Calculated properties

When InGa₂Sb₂ (P3̄m1) is calculated with hybrid DFT (HSE06), the computed band-gap energy is 0.00 eV. When CuMgSr₂ (P4mm) (on the lattice of Sr2MgAg) is calculated with hybrid DFT (HSE06) (remark: doubtful), the average Fermi velocity is 5.661 10⁵ m/s. When LiAgGa2Se4 (I-42m) is calculated with DD-PBE0+SOC, the computed minimum direct band gap is 1.619 eV. Measurements on Li0.5Ag0.5GaSe2 (alloy, I-42d) find a band gap of 2.2 eV. We ran HSE06+BSE on Sb₂ScAlO₆ (R3m) (+2.25% shear strain between [1-100] and [0001]) and found that its refractive index at λ = 589 nm from the Bethe–Salpeter equation is 2.344. When InZn₂KSe₄ (I222) is calculated with PET-OMat-S+D3(BJ) (machine-learned potential) (remark: without LO-TO splitting), the maximum zone-center phonon frequency (no LO-TO splitting) is 310 1/cm. When CrB-type NiB is calculated with PBEsol+DMFT, the highest long-lived on-site d-electron moment in the paramagnetic (PM) phase is 0.028 μ_B, the largest instantaneous d-shell magnetic moment is 1.054 μ_B and the mass enhancement m*/m is 1.164. When LaScO3 (R3c) is calculated with DD-r²SCANH, the computed band-gap energy is 6.71 eV. Experimentally, LaScO3 (Pnma) has a band gap of 6.0 eV (onset of optical conductivity). We ran DFT (r2SCAN) on GaInAsP (P4̄m2) (+0.75% uniaxial strain along [001]) (remark: without LO-TO splitting) and found that its maximum zone-center phonon frequency (no LO-TO splitting) is 347 1/cm. We ran r²SCAN+SOC on AgIn₃Au₂ (P4̄m2) and found that its computed band-gap energy is 0.00 eV. We ran PBEsol+SOC on CrIrO₄ (Cmmm) and found that its magnetic moment is 0.27 μ_B/atom. When Cu₂GaScO₄ (P3̄m1) (1 + 1 superlattice) is calculated with DFT (PBEsol), the bulk modulus B0 is 154 GPa. When InGaNBi (P3m1) is calculated with RPA@r²SCAN, the ΔEf is 0.17 eV atom⁻¹. We ran r²SCAN+D3(BJ) on rhombohedral perovskite CuLaO₃ and found that its density of states N(E) averaged over approximately EF ± 0.4 eV is 0.237 states/eV per atom. When ZnPbF6 (R-3) (+3% uniaxial strain along [1-100], other dimensions held) is calculated with hybrid DFT (HSE06), the average distance from each atom to its closest neighbor is 2.037 Å, the shortest bond length from Pb to its first coordination sphere is 2.063 Å and the first-shell Pb bond distance (max.) is 2.066 Å. We ran DFT (r2SCAN) on Li₂CN₂ (R3̄m) and found that its ΔEf is -0.83 eV atom⁻¹. When Cu₅V₃ (Amm2) is calculated with DFT (PBEsol) (remark: doubtful), the density of states N(E) averaged over approximately EF ± 0.2 eV is 0.919 states/eV per atom, the spin polarization near the Fermi level is -15.64 % and the largest atomic spin magnetic moment is 1.150 μ_B. When CoTe₅ (P2/m) is calculated with PET-OMat-S (machine-learned potential) (remark: doubtful), the V/N is 30.3 Å³/atom. When Ti₂MgSrO₆ (Fm3̄m) is calculated with rigid-ion Morse (force field), the V/N is 11.6 Å³/atom. We ran PET-OMAD-S (machine-learned potential) on HfTeH₂ (R3m) and found that its ΔEf is -0.58 eV atom⁻¹. We ran HISS on InZnPTe (R3m) and found that its highest phonon frequency at q = 0 for the cell used in the calculation is 352.5 1/cm. We ran hybrid DFT (HSE06) on YAl2 (P6/mmm) (-1% biaxial strain in the (0001) plane) (remark: doubtful) and found that its E(ε) − E(0) is 2.563 meV/atom. We ran DFT (PBEsol) on InZr3 (I4/mmm) and found that its computed band-gap energy is 0.00 eV. When W₂TaCN₂ (Amm2) is calculated with PET-OMAD-S (machine-learned potential), the bulk modulus B0 is 350 GPa. We ran MACE-MPA-0 (machine-learned potential) on HgPtTi (P4/nmm) and found that its C44 is 39.91 GPa, its Hill-averaged Poisson ratio is 0.366, its vL (polycrystal) is 3.096 km s⁻¹, its isotropic aggregate VS is 1.424 km s⁻¹ and its Debye temperature derived from elastic moduli is 181.6 K.